First-principles data

1. rhombohedral PdAu in R-3m: EAM (force field) volume 15.8 Å³/atom
2. zinc-blende MgTe, -0.5% biaxial strain in the (110) plane: DFT-PBEsol volume 33.2 Å³/atom; vs experimental value: unstrained MgTe (P63mc): volume 32.42 Å³/atom (diffraction)
3. orthorhombic KGaTe2 in Cccm: DFT-HSE06 volume 37.2 Å³/atom
4. hexagonal FeB2 in P6/mmm: SOGGA11 (remark: doubtful: it relaxed to a cell whose proportions differ from the given one's by over 8%) volume 8.2 Å³/atom; vs experimental value: volume 8.12 Å³/atom (diffraction)
5. monoclinic Ba2SrIn2As4 in C2/m, +0.8% biaxial strain in the (001) plane: DFT-r2SCAN volume 30.8 Å³/atom
6. tetragonal Zr4HfC4 in I4/m: PET-OMAD-S (machine-learned potential) volume 14.1 Å³/atom
7. trigonal KTlHg2Sb2 in P-3m1: DFT-HSE06 volume 33.5 Å³/atom
8. hexagonal Al4SnC2Se in P-6m2: DFT-r2SCAN volume 14.0 Å³/atom
9. Sc5Ir4Ga in P4/mmm: DFT-r2SCAN volume 17.0 Å³/atom
10. hexagonal N in P63/mmc: rev-vdW-DF2 (remark: doubtful: two programs disagree under rev-vdW-DF2) volume 21.5 Å³/atom
11. hexagonal ScV2 in P6/mmm, +3% biaxial strain in the (0001) plane: DFT (LDA) volume 15.8 Å³/atom
12. monoclinic Cu4ZnCdSn2S8 in C2, +2% biaxial strain in the (001) plane: DFT-HSE06 volume 21.4 Å³/atom